Computed values

1. ZnAlSbTe (R3m): r²SCANh theoretical band gap 2.15 eV
2. bismoclite (BiOCl): Boltzmann equation in r²SCAN+rVV10 off-diagonal fraction κOD/κL at 300 K (BTE, r2SCAN) 3.51 %, r2SCAN Boltzmann-transport lattice thermal conductivity anisotropy (highest/lowest direction) at 300 K 3.75, lattice thermal conductivity along the least conductive direction at 300 K (BTE, r2SCAN) 1.41 W/(m·K), mean ratio of phonon line width to phonon frequency at 300 K (DFT-BTE, r2SCAN) 2.96 %, average κ_lat (r2SCAN+vdW, 300 K) 4.01 W/(m·K); vs experimental value: thermal conductivity = 1.2 W/(m K) (polycrystal, in the basal plane, 295 K)
3. CaRu2O6 (P-31m), (10-12) surface: DFT (r2SCAN) surface energy σ 0.95 J/m²
4. Rb2BaO2 (P21/c): PBE0 high-frequency dielectric constant 3.00, min. optical phonon freq. (Γ point) 18 1/cm, highest phonon frequency at Γ with the non-analytical term correction 449 1/cm
5. Hf₂ZrN₄ (Pnma): r²SCAN+rVV10 volume per atom 12.1 Å^3/atom
6. NiAs-type ScTe: the Boltzmann equation for a metal (r²SCAN, scaled by Ziman's formula, with PBEsol's spin-orbit correction) Ziman resistivity ρe-ph at T = 77 K (r²SCAN plus SOC correction, if any) 7.19 μΩ cm
7. Sr₃Nd₄O₉ (Cc): r²SCAN0 formation energy -3.38 eV per atom
8. Li₂US₃ (C2/m): time-dependent r²SCAN position of the main maximum of −Im(1/ε) in TD-DFT 18.1 eV
9. LiGaSi2O6 (C2/c): an optimally tuned hybrid (PBE-based) tuned short-range exact-exchange admixture 34.3 %, spatial spread of the Wannier orbital on which the hybrid functional is tuned 0.89 Å²
10. Y₃MgAl (Cmcm): DFT (PBEsol) bulk elastic modulus 53 GPa
11. TeO₃ (R3̄c): DD-r²SCANH with spin-orbit coupling excess of the smallest direct bandgap over the fundamental bandgap at the DD-r2SCANH level 0.01 eV
12. In₂Sn₃S₇ (P2₁/m): r²SCAN+rVV10 volume per atom 22.6 Å^3/atom
13. GdTb(PO₄)₂ (I4̄m2): DFT (r2SCAN) phonon MFP at 50% of cumulative κL at 300 K from the Boltzmann transport equation with r2SCAN 71.9 nm, four-phonon scattering rate of heat-carrying phonons normalized to their total rate at 300 K (Boltzmann equation, r2SCAN functional) 4.9 %
14. Mg₃MnS₄ (P4̄3m): DFT (r2SCAN) formation energy -1.50 eV per atom
15. Zr₆N₂H (Pnnm): anisotropic Eliashberg theory in r²SCAN superconducting transition temperature from anisotropic Eliashberg theory with the r2SCAN functional 2.2 K
16. La₂Al₂Ge (Cmcm): DFT (r2SCAN) mass per unit volume 5.19 g cm⁻³, E_compound − E_competing phases 2 meV atom⁻¹, cohesive energy 4.51 eV per atom, density of states at the Fermi level 0.40 per eV per atom
17. ZnBe₂Te₃ (Cc), temperature: 300, mass of: Be, mass: 27.0: Boltzmann equation in r²SCAN, with Be's mass set to 27 off-diagonal share of the phonon thermal conductivity at 300 K from r2SCAN Boltzmann transport with one atomic species assigned a different mass 0.67 %, relative weight of four-phonon processes in the scattering of heat-conducting phonons at 300 K after changing the mass of one atomic species (r2SCAN Boltzmann transport) 9.4 %, κ-weighted median phonon MFP at 300 K with mass substitution on one element (Boltzmann transport, r2SCAN meta-GGA) 200.9 nm, κL along a at 300 K (BTE, r2SCAN, one element's mass modified) 17.76 W/(m·K), r2SCAN lattice thermal conductivity κ_lat in the b direction at 300 K from the Boltzmann transport equation with one element's mass altered 15.84 W/(m·K), κL along c at 300 K (r2SCAN BTE, mass of one atomic species changed) 17.24 W/(m·K)
18. FeAlTeO₆ (P3̄1c): r²SCAN+U bulk elastic modulus 192 GPa
19. Ca₃Al₂O₆ (I4/mmm): r²SCAN+rVV10 magnetization M 0.00 μB per atom
20. Ag₂MgGeS₄ (Pc): DFT (r2SCAN) volume per atom 22.4 Å^3/atom
21. MgScO(BO₃) (Pnma), gap: G0W0, wavelength: 589, thickness: 500: DFT (r2SCAN) theoretical EP at the smallest direct gap 0.09 eV
22. La₂InTe (P4/mmm): r²SCAN+rVV10 volume per atom 30.8 Å^3/atom
23. CaO: r²SCAN+rVV10 maximum M2 (longitudinal acoustic mode) 0.35 10⁻¹⁵ s³/kg, Brillouin figure (n⁷p²/ρv)_max 44.0 10⁻⁹ m² s/kg, orientation-averaged dn/dp 1.08 10⁻³ per GPa, maximum stress-optic constant C 3.17 per TPa
24. ScTi₂Al₅(112) surface (P4/mmm): DFT (PBEsol) surface energy σ 1.60 J/m²